{"formula": "In2GaSb3", "sg": "P3m1", "case": "B substituting for Ga (site 1 of 2), 1 in 8", "xc": "PET-MAD-S 1.6+D3(BJ) (machine-learned potential)", "substitution energy [eV]": 2.47}
{"formula": "wurtzite GaP", "sg": "P6_3mc, no. 186", "case": "Sc-for-Ga substitution, sublattice concentration 1/18", "xc": "LDA", "calculated widest gap near the Fermi level [eV]": 1.261, "calculated gap between filled and empty levels [eV]": 1.261, "observed": "GaP (P63mc): band gap 2.19 eV (nanostructure, film, 10 K, photoluminescence excitation)"}
{"formula": "Hf10PtSb5", "sg": "C2", "case": "neutral Hf vacancy (6-fold site), 32-atom cell", "xc": "HISS", "density of states within about 0.4 eV of the Fermi level [states/eV per atom]": 0.496}
{"formula": "L12 Rh3Ta", "sg": "Pm-3m, no. 221", "xc": "HSE12s", "density of states within about 0.4 eV of the Fermi level [states/eV per atom]": 0.391}
{"formula": "Be4Sn4P4Bi3Sb", "sg": "P1", "xc": "r²SCAN", "formation energy [eV per atom]": -0.06}
{"formula": "Al2PtHf6", "sg": "P-62m, no. 189", "case": "neutral H in an interstitial position, relative to the pure elements, supercell of 27 atoms", "xc": "HSE", "remark": "doubtful: it includes the strain energy of another functional's geometry", "formation energy [eV]": -0.79}
{"formula": "V3Zr2Hf3N8", "sg": "R3m, no. 160", "xc": "r²SCAN", "remark": "doubtful: it includes the strain energy of another functional's geometry", "formation energy [eV per atom]": -1.64}
{"formula": "Al3Ti2", "sg": "P4/m, no. 83", "case": "(110) surface, film thickness 8.9 Å", "xc": "HSEsol", "remark": "doubtful: it includes the strain energy of another functional's geometry", "surface energy [J/m²]": 2.57}